Simulation summary

Cr6ZnSi (Pm-3) by DFT-r2SCAN => crystal density 6.53 g cm⁻³, E<sub>compound</sub> − E<sub>competing</sub> phases 150 meV per atom, cohesive energy 3.33 eV per atom, DOS(E<sub>F</sub>) 0.63 per eV per atom
GdLuS<sub>3</sub> (Pnma) by DFT-r2SCAN => crystal density 6.18 g cm⁻³, E<sub>compound</sub> − E<sub>competing</sub> phases 16 meV per atom, cohesive energy 5.77 eV per atom
CoFe2S6 (Pnnm) by r2SCAN+rVV10 => crystal density 4.91 g cm⁻³, cohesive energy 4.22 eV per atom, DOS(E<sub>F</sub>) 0.274 per eV per atom
CsTh<sub>2</sub>Se<sub>6</sub> (Immm) by r2SCAN+rVV10 => volume per atom 31 A^3/atom
K<sub>2</sub>PtTe<sub>2</sub> (Immm) by optB86b-vdW => magnetic moment 0.0 μ_B/atom
YPtCl<sub>7</sub> (R3) by DFT-HSE06 => computed smallest valence-to-conduction band separation at the same k-point 2.80 eV
scheelite-type NH<sub>4</sub>ReO<sub>4</sub> (I4<sub>1</sub>/a) by r2SCAN+rVV10 => crystal density 4.12 g cm⁻³, E<sub>compound</sub> − E<sub>competing</sub> phases -30 meV per atom, cohesive energy 4.50 eV per atom; vs experiment: density = 3.97 g/cm³
CsSrBi (P4/nmm), start: HSE06 by GW (G0W0 from HSE06) => computed VBM–CBM gap 1.9 eV
Zr2FeP2 (C2/m) by DFT-r2SCAN => volume per atom 16 A^3/atom
LiAg<sub>2</sub>SbS<sub>3</sub> (Cc) by DFT-HSE06 => computed smallest valence-to-conduction band separation at the same k-point 2.55 eV
KAlTiO4 (P63) by DFT-r2SCAN => computed VBM–CBM gap 5.0 eV
Y<sub>3</sub>Cu<sub>3</sub>Sb<sub>4</sub> (I-43d) by r2SCAN+rVV10 => formation energy -0.8 eV per atom
MnSc<sub>2</sub>TaN<sub>4</sub> (Cmcm) by DFT-r2SCAN => formation energy -1.6 eV per atom
ScMn<sub>2</sub>Al<sub>3</sub> (Pmmm) by DFT-r2SCAN => bulk elastic modulus 84 GPa
RbLuHfO<sub>4</sub> (P2<sub>1</sub>/m) by DFT-HSE06 => formation energy -3.2 eV per atom
AgPtBr<sub>5</sub> (P-1) by r2SCAN+rVV10 => crystal density 6.12 g cm⁻³, E<sub>compound</sub> − E<sub>competing</sub> phases 12 meV per atom, cohesive energy 2.75 eV per atom
TbZrNiSb<sub>2</sub> (P-6m2) by the learned potential PET-OMat, at its own relaxed structure and not DFT's => volume V after geometry optimisation with a machine-learned force field 22.71 A^3/atom, MLFF-predicted E<sub>form</sub> after MLFF relaxation -0.771 eV per atom, MLIP energy above competing phases (MLIP-relaxed structures) 69 meV per atom
ZrNiAl (P-62m) by DFT-PBE => formation energy -0.7 eV per atom
Mn<sub>2</sub>MoF<sub>7</sub> (P-1) by r2SCAN+U => formation energy -2.8 eV per atom
LiMn<sub>3</sub>O<sub>6</sub> (Cm) by DFT-r2SCAN => formation energy -2.1 eV per atom
Li<sub>2</sub>SrS<sub>2</sub> (P-3m1) by DFT-HSE06 => computed VBM–CBM gap 4.2 eV
Ag<sub>2</sub>Sr<sub>9</sub>As<sub>2</sub>S<sub>7</sub> (R-3m) by DFT-PBE => computed VBM–CBM gap 0.2 eV
LuF<sub>3</sub> (R-3c) by r2SCAN+U+rVV10 => computed VBM–CBM gap 6.7 eV
FeSb<sub>2</sub> (Pnnm), double counting: fixed, kelvin: 600 by PBEsol+DMFT at 600 K with a fixed double counting, paramagnetic => DMFT bandgap E<sub>g</sub> in the PM phase 0.0 eV, DMFT mass enhancement 2.6, DMFT Sommerfeld coefficient C<sub>el</sub>/T per formula unit 33.7 mJ/(mol K²), largest persistent on-site moment along one axis in the paramagnetic DMFT solution 1.1 μB, largest equal-time local moment ⟨m_z²⟩^(1/2) from dynamical mean-field theory (DMFT) 1.92 μB; vs experiment: FeSb2 (Pnnm): band gap = 0.03 eV (single crystal, thermally activated resistivity)